Ca3SeC3 [#65] by hybrid DFT (HSE06) => formation enthalpy -0.63 eV atom⁻¹
matlockite-type PbFI by PET-MAD-S 1.6 (machine-learned potential) (remark: doubtful: it relaxed to a cell whose proportions differ from the given one's by over 8%) => average volume per atom 27.1 A^3/atom [experiment: volume = 26.33 Å³/atom (293 K, diffraction)]
ZrAuAg2 [#25] by PET-MAD-S 1.6 (machine-learned potential) (remark: doubtful: it relaxed to a cell whose proportions differ from the given one's by over 8%) => minimum optical phonon frequency ω_min at the Γ point (imaginary modes negative) 74.25 cm⁻¹
SrLaZnNbO6 [#1] by RS-DDH => calculated E_g^dir 5.398 eV
ZnLaSn [#129], on the lattice of MgLaSn by DFT-PBEsol => density of electronic states g(E) within roughly 0.2 eV on either side of the Fermi level 0.777 states/eV per atom, orientationally averaged unscreened plasma frequency 3.294 eV, ω_p (basal plane) 3.700 eV, unscreened plasma frequency along c 2.275 eV, direction-averaged ρλ 19.04 10⁻¹⁶ Ω m², product of resistivity and electron mean free path in the ab plane 16.15 10⁻¹⁶ Ω m²
MgPb2SnS4 [P2/m], +2.4% uniaxial strain along [100], other dimensions held by HISS => calculated energy band gap 0.37 eV
Sr2CdS3 [#71] by TM => CBM effective mass 0.27 mₑ
ZnAlAsS [#160], -2.4% biaxial strain in the (0001) plane by PBEsol on HSE06 bands+SOC => electron mobility (directional average, 300 K) 645.8 cm2/V·s, electron mobility at 300 K averaged over directions in the strained plane 588.6 cm2/V·s, 300 K electron mobility, perpendicular to the plane of strain 760.2 cm2/V·s, one-third of the trace of the hole mobility tensor at 300 K 154.6 cm2/V·s, μ_p (∥ strained plane, avg., 300 K) 215.7 cm2/V·s, μ_p normal to the strained plane at 300 K 32.17 cm2/V·s
Mn2Ge [#194] by OFR2 => density of electronic states g(E) within roughly 0.2 eV on either side of the Fermi level 0.733 states/eV per atom, electron spin polarization in an energy window around E_F -12.81 %, largest local magnetic moment (spin contribution) 2.649 Bohr magnetons
Hf3Se4Te2 [C2/m], -3% biaxial strain in the (100) plane by r2SCAN+rVV10 => density of electronic states g(E) within roughly 0.2 eV on either side of the Fermi level 0.109 states/eV per atom
R-Nb2O5, +2% uniaxial strain along [010] by DFT-PBEsol => average volume per atom 14.0 A^3/atom [experiment: unstrained Nb2O5 (C2/m): volume = 14.64 Å³/atom (diffraction)]
ordered Hg0.2Zn0.8Te [#160], +3% uniaxial strain along [1-100] by hybrid DFT (HSE06) => mean transverse strain ε_trans -0.810 %
LiRuBr6 [#148] by SevenNet-l3i5 (machine-learned potential) (remark: not the ground state) => average volume per atom 28.5 A^3/atom
Mo2RuRh3Si2 [#107] by DFT (r2SCAN) => formation enthalpy -0.49 eV atom⁻¹
Mg2SCl2 [P-3m1] by rev-vdW-DF2 (remark: doubtful: two programs disagree under rev-vdW-DF2) => c-axis phonon thermal conductivity κ_ph at T = 300 K 1.378 W m⁻¹ K⁻¹
Al2InGaAsSb3 [#38], on the lattice of Al2InGaPSb3 by PET-MAD-S 1.6 (machine-learned potential) (remark: without LO-TO splitting) => highest phonon wavenumber at q = 0 (without LO–TO splitting) 335 cm⁻¹